Compound	Space group	System	Method	Remark	Magnetic moment [μB per atom]	lab value
BaMnPd2	P4/mmm	-	r²SCAN	-	1.18	-
molybdenum(IV) selenide (MoSe2)	Pa-3	-	SCAN	-	0.67	-
dinickel orthosilicate spinel	-	spins alternating (001) planes	LDA	-	0.00	-
SrCaRu2O6	P4/mmm	at 8 GPa	PBEsol	doubtful	0.33	-
Ru3Co	P-6m2	-	PBE	-	0.32	-
Fe6PtNi	P4/mmm	-2.25% biaxial strain in the (110) plane	PBEsol	-	2.11	-
FeCo2PdNi4	P-4m2	-	r2SCAN+rVV10	-	1.22	-
NbWCo4	F-43m	+3% uniaxial strain along [001]	PBEsol	doubtful	0.15	-
V5BO9	Cmc21	-	PBE+U	-	0.67	-
Ni2OTe	P2_1/m	-	LAK	-	0.09	-
InCrO3	R3c	+2% biaxial strain in the (11-20) plane	PBE	-	0.60	-
CrMnTe2	P-3m1	-	LDA	-	1.68	-
cubic lanthanum cobaltate	-	at 2.5 GPa	r2SCAN+rVV10	doubtful	0.31	LaCoO3 (perovskite, pseudocubic): saturation moment per atom = 0.7 μB (10 K, per Co, at 25 kOe in plane; epitaxial film, tensile-strained on SrTiO3/Si(100), SQUID magnetometry)
CoAg2Al	P3m1	at 10 GPa	PBEsol	-	0.18	-
La2TiFeO6	R-3	+2% biaxial strain in the (0001) plane	PBE	-	0.40	-
CuNiO2	P2/m	on the lattice of MnNiO2	PBE	-	0.00	-
B2 CoFe	Pm-3m	-	LDA	-	2.17	saturation moment per atom = 2.42 μB (ordered alloy)
PbBiFeTiO6	Imm2	+1% biaxial strain in the (001) plane	r²SCAN	-	0.50	-
FeAl	Pm-3m	-	LDA	-	0.34	-
Na6Cr6NiO14	R-3	-	r²SCAN	-	0.67	-
Fe2SeTe	P3m1	-	revPBE	-	0.00	-
Fe3CoNi2	P3m1	-	PBEsol	-	1.41	-
Fe5Co3PtNi	Amm2	+2% biaxial strain in the (001) plane, other dimensions held	PBE	-	1.92	-
Co3Sn2S2	R-3m	spins ferromagnetic	PBE+U	-	0.61	Co3Sn2S2 (R-3m): saturation moment per atom = 0.1286 μB (single crystal, 2 K, SQUID magnetometry)